| Compound | Space group | Theory | Volume [Å³ per atom] | measured |
|---|---|---|---|---|
| cesium gallium hydride (Cs2GaH3) | P-3m1 | HSEsol | 25.5 | - |
| CsAlGeSi4 | I-4m2 | r2SCAN | 24.0 | - |
| ordered ZnSn0.5Ge0.5N2 | P-42m | r2SCAN | 12.3 | - |
| ordered CuGa0.5Al0.5S2 | Pmn21 | r2SCAN | 18.5 | - |
| barium protactinium hafnium oxide (Ba2PaHfO6) | Fm-3m | PBE | 16.5 | - |
| cesium magnesium iodide (Cs2MgI4) | I4/mmm | r2SCAN+rVV10 | 45.0 | - |
| ordered Na0.5Li1.5AuBi | Pm | r2SCAN | 22.8 | - |
| RhGe3O8 | Cmmm | r2SCAN | 9.6 | - |
| Li2CoF5 | C2/c | r2SCAN | 10.2 | - |
| Ti2Fe3Be intermetallic | P63/mmc | r2SCAN | 12.3 | - |
| ThNiPN | P4/nmm | r2SCAN | 16.4 | - |
| lutetium iridium telluride (LuIrTe) | F-43m | PBE | 22.8 | - |
| cesium lithium mercury chloride (CsLiHgCl4) | P2 | HSEsol | 31.3 | - |
| Fe2SbO6 | P42/mnm | r2SCAN+U | 10.8 | - |
| Na2PtPb3 intermetallic | Cmcm | r2SCAN | 27.7 | - |
| ordered Cs0.5K1.5Se | P-3m1 | r2SCAN | 41.1 | - |
| tungsten diphosphide (WP2) | C2/m | r2SCAN | 14.7 | volume = 14.60 Å³/atom (diffraction) |
| KCr3Se3S2 | C2/m | PBE | 21.0 | - |
| Li2Th5Sb4O6 | P4mm | r2SCAN | 20.4 | - |
| rubidium manganese fluoride (Rb3Mn2F7) | I4/mmm | r2SCAN+U+rVV10 | 16.4 | - |
| L21 Ni2FeGa | - | r2SCAN | 11.6 | - |
| cesium silver antimonide (Cs3Ag3Sb2) | R-3m | HSE06 | 38.7 | - |
| GdIr intermetallic | Pm-3m | r2SCAN | 20.6 | - |
| PbB26O40 | C2 | HSE06 | 10.1 | - |